Computed values

BaPt2BiSb [P21/m]; PET-OMat-S (machine-learned potential); volume: 25.9 Å³/atom
KTaO2 [R3m]; PBEsol; mean electron mass: 0.59 m_e
Sc4ZrZn5 [P4/mmm]; r²SCAN; energy of formation: -0.40 eV/atom
LiTaO3 [P4/mbm]; PBEsol; volume: 11.3 Å³/atom; vs measured: LiTaO3 (R3c): volume 10.57 Å³/atom (293 K, diffraction)
Sr3Cd2SnGe [C2/m]; GAM (remark: doubtful: it includes the strain energy of another functional's geometry); energy relative to the Imm2 order: -2.288 meV/atom
Mn4Co3Ni [I4/mmm]; HSE12s; computed band gap: 0.00 eV
delafossite LaCuO2 [R-3m], +3% biaxial strain in the (11-20) plane; HSE06 (remark: doubtful); hole mass (harmonic mean over directions): 2.758 m_e
BaNdMn2O5 [P4/mmm]; r²SCAN; energy of formation: -2.82 eV/atom